Simulation summary

Task: estimate the GW (G0W0 from PBEsol) result for Li3N (space group P6/mmm) (+1% uniaxial strain along [0001], other dimensions held) (remark: doubtful: the differences between the cells may be largely numerical noise or rounding).
Answer: theoretical smallest direct gap 2.013 eV

Task: estimate the HSE06@PBE result for La₂SSe₂ (space group P6̄m2) (biaxially strained by -2.4% in the (101̄0) plane).
Answer: theoretical smallest direct gap 2.405 eV

Q: What does PBEsol0 give for a freestanding sheet of SnS₂?
A: The theoretical smallest direct gap is 3.390 eV.

Q: What does LDA give for HfZrO4 (space group P-3m1) (+6.75% shear strain between [1-100] and [11-20])?
A: The theoretical smallest direct gap is 4.049 eV.

Task: estimate the HSE result for a sheet of ScAsSe2Te (on the lattice of ScSbSe2Te) (remark: doubtful: the step to a band edge, which was taken from another method's bands, may not hold here).
Answer: theoretical smallest direct gap 1.817 eV

Q: What does GGA-PBEsol give for antifluorite Na₂O (+1.5% shear deformation between [001] and [110])?
A: The theoretical smallest direct gap is 1.934 eV.

Q: What does GLLB-SC give for Ge₂SiN₄ (space group Pm) (+2% strain along the [010] axis, no transverse cell relaxation)?
A: The theoretical smallest direct gap is 4.751 eV.

Task: estimate the HSE06@PBE result for hydrophilite (CaCl₂) (biaxially strained by -1.2% in the (010) plane) (remark: doubtful: the cell may not be fully relaxed).
Answer: theoretical smallest direct gap 6.978 eV
Experimentally, unstrained CaCl2 (Pnnm) has a band gap of 10.5 eV (single crystal, XPS and quantum yield).

Task: estimate the GGA-PBE result for In₄GaAlAs₆ (space group P3m1) (biaxially strained by +1.6% in the (0001) plane) (remark: doubtful: the gap is so narrow that the bands may be crossed or inverted).
Answer: theoretical smallest direct gap 0.081 eV

Task: estimate the HSE06@PBE result for B1 ZnO ((110)-plane biaxial strain: -3%, cell clamped out of plane).
Answer: theoretical smallest direct gap 3.810 eV
Experimentally, unstrained ZnO (hexagonal, P63mc) has a band gap of 3.35 eV.

Task: estimate the r²SCAN result for MoO₃-II.
Answer: theoretical smallest direct gap 3.008 eV
Experiment gives MoO3 (orthorhombic alpha-MoO3, Pnma) a smallest direct gap of 3.2 eV (nanostructure, diffuse reflectance spectroscopy).

Task: estimate the LDA result for ordered Al₀.₅Ga₁.₅O₃ (space group R3) ((0001)-plane biaxial strain: +3%, cell clamped out of plane).
Answer: theoretical smallest direct gap 2.885 eV
When Al0.5Ga1.5O3 (alloy, monoclinic beta, C2/m) is measured, the band gap is 5.15 eV (film, XPS energy loss onset).

Task: estimate the LAK result for a sheet of InSe.
Answer: theoretical smallest direct gap 1.907 eV

Task: estimate the HSE06@PBE result for ordered Ga₀.₅Al₀.₅Sb (space group R3m).
Answer: theoretical smallest direct gap 0.643 eV

Q: What does HSE06@PBE give for K₂PdC₂ (space group P3̄m1)?
A: The theoretical smallest direct gap is 2.333 eV.
When it is measured, the smallest direct gap is 2.55 eV (powder, diffuse reflectance).

Q: What does GW (G0W0 from PBE) give for GaP?
A: The theoretical smallest direct gap is 2.330 eV.
In experiments on GaP (F-43m), the smallest direct gap is 2.8 eV (zincblende, 0 K).